{"formula": "PbZnCu₂S₄", "sg": "I4̄2m", "xc": "DFT (PBEsol)", "density of states within about 0.2 eV of the Fermi level [states/eV per atom]": 0.286, "shear modulus (Hill average) [GPa]": 24.58, "Young's modulus (Hill average) [GPa]": 66.30, "elastic constant C11 [GPa]": 93.28, "elastic constant C12 [GPa]": 61.82, "elastic constant C13 [GPa]": 63.61}
{"formula": "D03 triiron silicide", "case": "-3.6% [110] uniaxial strain, lateral dimensions fixed", "xc": "DFT (PBEsol)", "density of states within about 0.2 eV of the Fermi level [states/eV per atom]": 0.994, "mean Fermi velocity [10⁵ m/s]": 1.707, "spin polarisation near the Fermi level [%]": 35.07, "largest spin moment on one atom [μB]": 2.408, "uniaxial stress, positive in tension [GPa]": -16.68, "experiment": "unstrained Fe3Si (DO3 ordered, Fm-3m): ordered moment = 1.35 μB (for Fe, polarized neutron diffraction)"}
{"formula": "LiZrSi", "sg": "P6̄m2", "xc": "DFT-LDA", "density of states within about 0.2 eV of the Fermi level [states/eV per atom]": 0.634, "mean Fermi velocity [10⁵ m/s]": 2.663}
{"formula": "SnCu₂MgS₄", "sg": "P4̄2m", "case": "using the MgCu₂SnSe₄ cell parameters", "xc": "MS-PBEl", "density of states within about 0.2 eV of the Fermi level [states/eV per atom]": 0.205}
{"formula": "Sb₃GaN₂As₂", "sg": "Cmm2", "case": "using the In₃GaN₂As₂ cell parameters", "xc": "DFT (PBEsol)", "density of states within about 0.2 eV of the Fermi level [states/eV per atom]": 0.321}
{"formula": "Hg2Mn3S2Te3", "sg": "R3m", "xc": "DFT-LDA", "remark": "not the ground state", "density of states within about 0.2 eV of the Fermi level [states/eV per atom]": 0.111, "spin polarisation near the Fermi level [%]": 2.92, "largest spin moment on one atom [μB]": 4.837}
{"formula": "WTi₂Mg", "sg": "P4/mmm", "xc": "N12", "density of states within about 0.2 eV of the Fermi level [states/eV per atom]": 1.087, "mean Fermi velocity [10⁵ m/s]": 2.512, "shear modulus (Hill average) [GPa]": 43.59, "Young's modulus (Hill average) [GPa]": 114.3, "elastic constant C11 [GPa]": 207.8, "elastic constant C12 [GPa]": 93.70}
{"formula": "Rh2NiSb", "sg": "I4/mmm", "xc": "DFT (PBEsol)", "density of states within about 0.2 eV of the Fermi level [states/eV per atom]": 1.174, "mean Fermi velocity [10⁵ m/s]": 2.578, "spin polarisation near the Fermi level [%]": -25.55, "shear modulus (Hill average) [GPa]": 75.99, "Young's modulus (Hill average) [GPa]": 204.6, "elastic constant C11 [GPa]": 305.8}
{"formula": "Zr2AgGa", "sg": "Pmm2", "xc": "DFT-LDA", "density of states within about 0.2 eV of the Fermi level [states/eV per atom]": 0.702, "mean Fermi velocity [10⁵ m/s]": 2.964}
{"formula": "ZnPdRhCd", "sg": "F4̄3m", "xc": "SCAN+rVV10", "density of states within about 0.2 eV of the Fermi level [states/eV per atom]": 0.236, "mean Fermi velocity [10⁵ m/s]": 7.714}
{"formula": "TaW₂", "sg": "Cmcm", "case": "using the W₂Mo cell parameters", "xc": "LAK", "density of states within about 0.2 eV of the Fermi level [states/eV per atom]": 0.403}
{"formula": "HgSbAs", "sg": "P3m1", "xc": "rev-vdW-DF2", "density of states within about 0.2 eV of the Fermi level [states/eV per atom]": 0.281, "mean Fermi velocity [10⁵ m/s]": 7.701, "shear modulus (Hill average) [GPa]": 13.42, "Young's modulus (Hill average) [GPa]": 33.90, "elastic constant C11 [GPa]": 61.99, "elastic constant C12 [GPa]": 10.90}
{"formula": "AlMn₂Mo", "sg": "Fm3̄m", "case": "(001) in-plane biaxial strain of -3%", "xc": "LDA (VWN)", "density of states within about 0.2 eV of the Fermi level [states/eV per atom]": 0.941, "mean Fermi velocity [10⁵ m/s]": 2.063, "spin polarisation near the Fermi level [%]": -65.64, "largest spin moment on one atom [μB]": 0.686}
{"formula": "Ga4BP4Sb", "sg": "R3m", "case": "at 6 GPa", "xc": "DFT-LDA", "density of states within about 0.2 eV of the Fermi level [states/eV per atom]": 0.110}
{"formula": "AlCoRuHf", "sg": "F4̄3m", "case": "using the HfRuIrAl cell parameters", "xc": "r2SCAN meta-GGA", "density of states within about 0.2 eV of the Fermi level [states/eV per atom]": 0.071, "largest spin moment on one atom [μB]": 0.055}
{"formula": "MgLaPtGe2", "sg": "I-4m2", "xc": "PBEsol+SOC", "density of states within about 0.2 eV of the Fermi level [states/eV per atom]": 0.250}